Simulation summary

compound & space group & experiment & functional & bulk modulus B0 [GPa] \\
\hline
L10 AuFe & - & - & r2SCAN & 159 \\
ordered In0.75Al0.25As & P-43m & - & r²SCAN+rVV10 & 25 \\
BaFe12O19 & P63/mmc & - & r²SCAN+U & 182 \\
Zr2NiN2 & I4/mmm & - & r2SCAN & 240 \\
TaS & R-3m & - & r²SCAN+rVV10 & 64 \\
HgCu2Se2S & Cmc2_1 & - & r2SCAN & 69 \\
AlScO3 perovskite & Pnma & bulk modulus = 218 GPa (orthorhombic perovskite, 298 K) & r2SCAN & 229 \\
Hg3Se2Cl2 & I2_13 & - & r²SCAN+rVV10 & 28 \\
Pd3Ni7 & C2/m & - & r2SCAN & 198 \\
Sn2In3Au4Sb & P3m1 & - & r²SCAN+rVV10 & 84 \\
delafossite GaCuO2 & - & bulk modulus = 202 GPa (delafossite, powder) & r²SCAN+U & 172 \\
RuY3 & Pnma & - & r2SCAN & 62 \\
Cu2CaO2 & I4_1/amd & - & r²SCAN+rVV10 & 96 \\
C14 Zn2Ti & - & - & r2SCAN & 118 \\
wurtzite MgTe & - & - & r2SCAN & 37 \\
Ti3FeRbO8 & Cm & - & r²SCAN+U & 144 \\